DFT results

crystal	space group	system	theory	remark	result	observed
ordered Sc0.6Al0.4N	C2/m	-	PBE+D2	-	calculated widest band gap in the vicinity of the Fermi level 0.489 eV; calculated ε(lowest unoccupied) − ε(highest occupied) 0.489 eV	-
Bi4PO4Cl(010)	C2/m	7.7 Å thick	MACE-MPA-0+D3(BJ) (machine-learned potential)	-	γ_surf 0.70 J m-2	-
TiAu2	I4/mmm	-	MACE-MPA-0 (machine-learned potential)	-	volume 17.2 Å³/atom	volume 16.74 Å³/atom (diffraction)
hcp Ag(11-20)	P63/mmc	8.6 Å thick	PBEsol	-	nearest-neighbor distance averaged over all atoms 2.773 Å; extent of the slab's atomic coordinates along the surface normal 6.954 Å; smallest interatomic separation 2.768 Å	-
AlBNSb	R3m	(11-20) surface, 6.8 Å film	PBEsol	-	ionization potential (IP) 4.38 eV	-
TaTe2	P63/mmc	sheet, 1 layer	PET-OMat-S (machine-learned potential)	doubtful: it includes the strain energy of another functional's geometry	formation energy per atom -0.33 eV/atom	-
GeSi2N4	Pm	neutral vacancy on the germanium sublattice (V_Ge) (site 2 of 2), 28-site supercell	PBE	-	calculated widest band gap in the vicinity of the Fermi level 2.833 eV; calculated ε(lowest unoccupied) − ε(highest occupied) 0.000 eV	-
Al(111)	-	14.0 Å thick	r²SCAN	-	average DOS within approximately ±0.2 eV of the Fermi level 0.425 states/eV per atom	-